Computed values

| compound | symmetry | system | method | result | measured |
|---|---|---|---|---|---|
| Y2Au5In3 | R-3m | - | r²SCAN | bulk modulus B 96 GPa | - |
| Mn2O7 | Cmm2 | no spin | GGA-PBE | atomic volume 22.9 Å³/atom | Mn2O7 (P21/c): volume 14.65 Å³/atom (diffraction) |